Calculated properties

* monoclinic CaAg8Cd2MnGe4Te8Se8 (C2, monoclinic): r2SCAN+rVV10 atomic volume 28.7 Å³ per atom
* Li4HgCd3S6 (P42cm): r2SCAN+rVV10 atomic volume 21.0 Å³ per atom
* PbGe7O16 (C2), no spin: HSE atomic volume 16.4 Å³ per atom
* orthorhombic HfTaBC (Cmcm, orthorhombic): r²SCAN atomic volume 12.0 Å³ per atom
* K2CoO3 (Cmcm): r²SCAN atomic volume 17.9 Å³ per atom
* PbMo2O5(SeO3)2 (P-1): r2SCAN+rVV10 atomic volume 14.6 Å³ per atom; vs lab value: volume 14.79 Å³/atom (200 K, diffraction)
* triclinic InGeF7 (P-1, triclinic): r²SCAN atomic volume 12.4 Å³ per atom
* orthorhombic BeAl2SnN4 (Pmn21, orthorhombic): r²SCAN atomic volume 10.7 Å³ per atom
* Cs2GaAsS (C2/m): HSE06+D3 atomic volume 32.2 Å³ per atom
* tetragonal PbCu16Be7Ge8Te32 (P-4, tetragonal): HSEsol atomic volume 25.8 Å³ per atom
* rhombohedral LiGa2Te4 (R-3m, rhombohedral), spin polarization neglected: r2SCAN+rVV10 atomic volume 29.4 Å³ per atom
* Nb2InC (R-3m): GGA-PBEsol atomic volume 16.0 Å³ per atom
* triclinic Ag8MnGa6GeO8S8 (P1, triclinic): r2SCANh atomic volume 18.7 Å³ per atom
* monoclinic CoNi3Pd2 (C2/m, monoclinic): r²SCAN atomic volume 12.3 Å³ per atom
* orthorhombic LaTa3O9 (Pnma, orthorhombic): r²SCAN atomic volume 12.2 Å³ per atom; vs lab value: volume 12.11 Å³/atom (diffraction)
* MgGeSb2 (I-42d): r2SCAN+rVV10 atomic volume 31.0 Å³ per atom
* triclinic CuMgZnTe3 (P-1, triclinic): r2SCAN+rVV10 atomic volume 26.9 Å³ per atom
* triclinic VMo2CrAl6Si2 (P1, triclinic): r²SCAN atomic volume 14.6 Å³ per atom
* monoclinic Pb2YSbO6 (P21/c, monoclinic): r²SCAN atomic volume 14.3 Å³ per atom; vs lab value: Pb2YSbO6 (C2/c): volume 14.33 Å³/atom (300 K, diffraction)
* Be2GeSiAs4 (P21): r2SCAN+rVV10 atomic volume 19.2 Å³ per atom
* tetragonal Ba3Hf5O13 (I-4m2, tetragonal): r²SCAN atomic volume 14.3 Å³ per atom
* Li2MgSiTe4 (I-4): r2SCAN+rVV10 atomic volume 30.3 Å³ per atom
* orthorhombic CsZr28Se30 (Pmm2, orthorhombic): r²SCAN atomic volume 21.3 Å³ per atom
* tetragonal LaY2Al5O12 (I41/acd, tetragonal): r²SCAN atomic volume 11.2 Å³ per atom
* monoclinic Pb8Tb18WI18 (Cm, monoclinic), spin polarization neglected: r2SCAN+rVV10 atomic volume 34.8 Å³ per atom
* hexagonal Li3Pt5 (P-6m2, hexagonal): r2SCAN+rVV10 atomic volume 14.0 Å³ per atom
* triclinic SiAsS (P-1, triclinic): rev-vdW-DF2 atomic volume 23.1 Å³ per atom
* (NO2)7Pd(NO)(PF6)8 (Cm): HSE06+D3 atomic volume 12.7 Å³ per atom
* monoclinic CaMnP4O12 (C2/c, monoclinic): r2SCAN+U atomic volume 13.4 Å³ per atom
* ScPd2Zn (I4/mmm): r²SCAN atomic volume 15.6 Å³ per atom
* monoclinic TiNb2MoO10 (P21, monoclinic): rev-vdW-DF2 atomic volume 13.7 Å³ per atom
* GaCl3 (C2/m): optB86b-vdW atomic volume 28.7 Å³ per atom; vs lab value: volume 29.31 Å³/atom (diffraction)